At the r2SCAN level, ordered Sc0.5Al0.5N (P3m1, trigonal) (uniaxial strain ε = -0.75% along [11-20]) (remark: without LO-TO splitting) shows a highest optical phonon frequency at Γ of 693 cm^-1.

According to r2SCAN, MgZn7S6Se2 (P3m1) has a mass density of 4.168 g/cm³, an average distance from each atom to its closest neighbor of 2.353 Å, a unit cell dimension a of 3.881 Å, a c of 25.43 Å and an average nearest-neighbor distance at the 4-coordinate Mg site of 2.416 Å.

At the PBEsol level, PdPt6Ti (P4/mmm, tetragonal) (pressurized to 10 GPa) (remark: without LO-TO splitting) shows a highest optical phonon frequency at Γ of 223 cm^-1.

According to r2SCAN, Cs3Ag2I (P4/mmm) has a mean atomic volume of 46.0 Å3/atom.

At the PBEsol level, Ni3W (P6_3/mmc, hexagonal) shows a heat of formation of -0.07 eV per atom.

At the HSE06 level, Bi2CsF7 (Cmmm, orthorhombic) (uniaxial strain ε = +0.75% along [001]) shows a largest F–ligand distance in the first coordination shell of 2.344 Å and an average Poisson strain of -0.118 %.

At the PBEsol level, Sn2CGe (P63mc) (-1.2% biaxial strain in the (10-10) plane) shows a density of states within about 0.2 eV of the Fermi energy of 0.209 states/eV per atom, a strain energy E_s of 2.938 meV/atom and a mean in-plane normal stress in the tension-positive convention of -1.822 GPa.

According to HSE06, ScIn2Ga2N5 (R3m) has a unit cell dimension a of 3.369 Å, a c of 41.51 Å, a mass density of 5.909 g/cm³ and an average distance from each atom to its closest neighbor of 2.029 Å.

At the PBEsol+DMFT level, Rh2CaO6 (P-31m, trigonal) shows a max. long-lived d moment (PM state) of 0.439 Bohr magnetons, a largest instantaneous d-shell magnetic moment of 1.542 Bohr magnetons and a quasiparticle mass enhancement factor m*/m_b of 1.308.

According to evGW@r2SCAN, BeCs2O2 (I4/mmm, tetragonal) has a calculated minimum direct band gap of 5.734 eV.

According to HSE06+D3(BJ), HfSSe (P3m1, trigonal) (biaxial ε_∥ = -2%, (0001) plane) has a mean atomic volume of 21.7 Å3/atom.

When unstrained TiRhAs (Pnma) is measured, the volume is 14.88 Å³/atom (diffraction). According to PBEsol, TiRhAs (F-43m) (+1% uniaxial strain along [111]) has a mean atomic volume of 16.5 Å3/atom.

In experiments on NiTiSb (F-43m), the volume is 16.92 Å³/atom (diffraction). According to HSE06, half-Heusler NiTiSb has a mean atomic volume of 17.0 Å3/atom.

According to G0W0+BSE, TlCs3F4 (R3m, rhombohedral) (biaxial ε_∥ = +2%, (0001) plane) has a binding energy of the lowest Q = 0 exciton of 1.643 eV, a lowest bright exciton energy of 5.678 eV and a BSE refractive index at 589 nm of 1.653.

At the r2SCAN+D3(BJ) level, Sc2S (P4/nmm) (-0.75% biaxial strain in the (100) plane) shows a density of states within about 0.2 eV of the Fermi energy of 0.671 states/eV per atom, a strain energy E_s of 0.925 meV/atom and a mean in-plane normal stress in the tension-positive convention of -1.016 GPa.

At the r2SCAN level, SnSi4Ge2C (Pm, monoclinic) (biaxial ε_∥ = +1%, (001) plane) (remark: without LO-TO splitting) shows a highest optical phonon frequency at Γ of 740 cm^-1.